Computed values

| Formula | Space group | Case | Theory | Atomic volume [Å^3/atom] | experiment |
|---|---|---|---|---|---|
| marcasite-type RuSb2 | Pnnm | +1.2% biaxial strain in the (001) plane | GGA-PBE | 22 | unstrained RuSb2 (Pnnm): volume = 21.05 Å³/atom (diffraction) |